Computed values

Q: What does DFT-r2SCAN give for orthorhombic ZrMoSi4C6 (Pmm2)?
A: The lattice constant a is 3.159 Å, the lattice constant b is 3.183 Å, the lattice constant c is 13.95 Å, the density is 4.401 g/cm³ and the mean distance to the nearest neighbour is 1.931 Å.

Task: estimate the DFT-HSE06 result for trigonal Al3AsSb2 (P3m1).
Answer: calculated band gap 1.10 eV

Task: estimate the DFT-HSE06 result for monoclinic Rb4HClBr2 (P2/m) (uniaxial strain ∥ [001]: -3%, transverse dimensions constant).
Answer: calculated band gap 4.60 eV

Task: estimate the DFT-PBEsol result for tetragonal HfAg2Au (I4/mmm) (in the TiAg2Au lattice).
Answer: density of states within about 0.2 eV of the Fermi level 0.502 states/eV per atom and mean Fermi velocity 4.626 10⁵ m/s

Q: What does DFT-PBEsol give for rhombohedral Ca2LaNbO6 (R3) (+2% biaxial strain parallel to (0001))?
A: The energy relative to the unstrained cell is 8.461 meV/atom and the mean in-plane stress, positive in tension is 4.730 GPa.

Task: estimate the r2SCAN+D3(BJ) result for hexagonal ScHAt2 (P63/mmc).
Answer: electron effective mass 0.90 m_e

Task: estimate the r2SCAN+rVV10 result for SeOF2 (P21/m).
Answer: volume 14.9 Å³/atom
Experimentally, SeOF2 (Pca21) has a volume of 16.44 Å³/atom (diffraction).

Task: estimate the RPA@r2SCAN result for trigonal InB3P2As2 (P3m1).
Answer: formation energy -0.15 eV/atom

Q: What does DFT-r2SCAN give for cubic Ni2ZnSb (Fm-3m)?
A: The lowest optical phonon at the zone centre (negative if imaginary) is 117.0 cm⁻¹.

Task: estimate the PET-OMat-S (machine-learned potential) result for rhombohedral Ca2Rh3In (R-3m).
Answer: shear modulus (Hill average) 39.02 GPa, Young's modulus (Hill average) 103.3 GPa, elastic constant C11 153.7 GPa, elastic constant C12 66.09 GPa, elastic constant C13 65.94 GPa and elastic constant C33 176.2 GPa

Q: What does vdW-DF2 give for cubic ordered RbTa0.75Nb0.25O3 (Im-3m) (remark: doubtful)?
A: The hole mass (harmonic mean over directions) is 1.597 m_e.

Q: What does DFT-PBEsol give for PtAu2Al (I-4m2)?
A: The formation energy is -0.38 eV/atom.

Q: What does PET-MAD-S 1.6 (machine-learned potential) give for rhombohedral LiThNS (R-3m)?
A: The volume is 17.8 Å³/atom.

Q: What does DFT-PBEsol give for Mg2CdZnS4 (R3m)?
A: The lowest optical phonon at the zone centre (negative if imaginary) is 68.13 cm⁻¹, the mean lattice thermal conductivity at 300 K is 1.466 W/(m K), the lattice thermal conductivity across the c axis at 300 K is 1.572 W/(m K) and the mean lattice thermal conductivity at 300 K with a single isotope of each element is 1.470 W/(m K).

Task: estimate the PET-OMAD-S (machine-learned potential) result for hexagonal CdAgBi (P63mc).
Answer: lowest optical phonon at the zone centre (negative if imaginary) 39.39 cm⁻¹

Q: What does HISS give for cubic Nb3Rh (Fm-3m)?
A: The lowest optical phonon at the zone centre (negative if imaginary) is 180.1 cm⁻¹.

Q: What does PET-OMAD-S (machine-learned potential) give for In3AlAs4 (P3m1)?
A: The volume is 26.9 Å³/atom.

Task: estimate the DFT-PBEsol result for rhombohedral Y3AlSb4 (R3m) (remark: without LO-TO splitting).
Answer: highest zone-center phonon 295 cm-1

Q: What does MACE-MPA-0 (machine-learned potential) give for monoclinic AgTeO3 (P21/m)?
A: The formation energy is -0.88 eV/atom.

Task: estimate the r2SCAN50 result for half-Heusler NbIrGe (F-43m) (+3% uniaxial strain along [111]).
Answer: calculated smallest direct gap 4.308 eV

Task: estimate the PET-OMAD-S (machine-learned potential) result for cubic Ti3Cu (Pm-3n).
Answer: longitudinal speed of sound in a polycrystal 5.649 km/s, transverse speed of sound in a polycrystal 3.039 km/s and elastic Debye temperature 410.5 K

Task: estimate the r2SCAN+rVV10 result for Pt (platinum) (ε_[111] = +3%, uniaxial).
Answer: resistivity times mean free path, ρλ (in the basal plane) 3.495 10⁻¹⁶ Ω m², resistivity times mean free path, ρλ (along c) 4.154 10⁻¹⁶ Ω m², energy relative to the unstrained cell 7.262 meV/atom and uniaxial stress, positive in tension 5.442 GPa

Q: What does PBEsol+DMFT give for tetragonal W4MoC4 (I4/m)?
A: The largest lasting moment of a d shell in the paramagnet is 0.102 μB, the largest instantaneous moment of a d shell is 1.726 μB and the mass enhancement of the quasiparticles is 1.022.

Task: estimate the MACE-MPA-0+D3(BJ) (machine-learned potential) result for monoclinic Ba2HgO2Cl2 (C2/m).
Answer: formation energy -2.26 eV/atom